Calculations on K<sub>2</sub>Cd<sub>2</sub>SSe<sub>2</sub> (No. 12) with DFT (r2SCAN) yield a volume per atom of 29.8 Å3/atom.
With DFT (r2SCAN), we obtain for Y<sub>2</sub>Mg<sub>3</sub>Si<sub>2</sub> (No. 2) a volume per atom of 22.1 Å3/atom.
Calculations on Ba<sub>3</sub>SrPBr<sub>5</sub> (No. 44) with hybrid DFT (HSE06) yield a volume per atom of 38.4 Å3/atom.
Calculations on Mg<sub>2</sub>ZnCd<sub>3</sub>Se<sub>4</sub>Te<sub>2</sub> (No. 8) with DFT (PBEsol) yield a volume per atom of 28.4 Å3/atom.
Calculations on Rh<sub>4</sub>CoGa<sub>5</sub> (No. 123) with DFT (PBEsol) yield a volume per atom of 13.0 Å3/atom.
With hybrid DFT (HSE06), we obtain for Ba<sub>4</sub>Cu<sub>3</sub> (No. 12) a volume per atom of 40.1 Å3/atom.
With DFT (PBEsol), we obtain for Ca<sub>3</sub>SeC<sub>3</sub> (No. 187) a volume per atom of 18.5 Å3/atom.
With MACE-MPA-0+D3(BJ) (machine-learned potential), we obtain for GdNbO<sub>4</sub> (gadolinium orthoniobate) (No. 13) a volume per atom of 12.7 Å3/atom.
Calculations on ordered Hf<sub>0.75</sub>Ti<sub>0.25</sub>P (No. 156) with DFT (PBEsol) yield a volume per atom of 16.9 Å3/atom.
Calculations on Mg3SiO (Imma) with MACE-MPA-0 (machine-learned potential) (remark: doubtful) yield a volume per atom of 15.4 Å3/atom.
With HISS, we obtain for Ba3Cu6Si2Ge (C2/m) a volume per atom of 21.8 Å3/atom.
With PET-MAD-S 1.6 (machine-learned potential), we obtain for Nb<sub>3</sub>B<sub>4</sub> (No. 71) a volume per atom of 10.5 Å3/atom. Measurements on Nb3B4 (Immm) find a volume of 10.97 Å³/atom (diffraction).
With PET-MAD-S 1.6 (machine-learned potential), we obtain for ZnPo (F-43m) a volume per atom of 31.6 Å3/atom. In experiments on ZnPo (F-43m), the volume is 31.39 Å³/atom (diffraction).
Calculations on K<sub>2</sub>Ni<sub>3</sub>S<sub>4</sub> (No. 70) with DFT (PBEsol) yield a volume per atom of 20.1 Å3/atom. In the lab, it shows a volume of 20.80 Å³/atom (diffraction).
Calculations on LiAgHgSiSe<sub>4</sub> (No. 7) with PET-MAD-S 1.6 (machine-learned potential) yield a volume per atom of 25.0 Å3/atom.
With PBEsol+D3, we obtain for ZnSbI (No. 11) a volume per atom of 32.6 Å3/atom.
With DFT (r2SCAN), we obtain for CsK3Te2Cl8I4 (P-4m2) a volume per atom of 35.5 Å3/atom.
With hybrid DFT (HSE06), we obtain for Ga<sub>2</sub>NbPO<sub>8</sub> (No. 81) a volume per atom of 18.9 Å3/atom.
Calculations on Tl<sub>3</sub>Al<sub>2</sub>GaSe<sub>4</sub>Te<sub>2</sub> (No. 8) with rVV10 yield a volume per atom of 31.1 Å3/atom.
With DFT (PBEsol), we obtain for Hf<sub>2</sub>Ta<sub>3</sub>VC<sub>6</sub> (No. 12) a volume per atom of 11.0 Å3/atom.
Calculations on Cd<sub>2</sub>Hg<sub>4</sub>Zn<sub>6</sub>Te<sub>5</sub>Se<sub>7</sub> (No. 5) with DFT (r2SCAN) yield a volume per atom of 28.2 Å3/atom.
With DFT (PBEsol), we obtain for Ta<sub>4</sub>IrRhNi<sub>16</sub> (No. 2) a volume per atom of 11.9 Å3/atom.
With PET-OMat-S (machine-learned potential), we obtain for Hf3ZrIr4Sb4 (P-42m) a volume per atom of 21.8 Å3/atom.
With DFT (PBEsol), we obtain for Y<sub>3</sub>Cu<sub>2</sub>Pd<sub>2</sub>Ga<sub>4</sub> (No. 8) a volume per atom of 18.0 Å3/atom.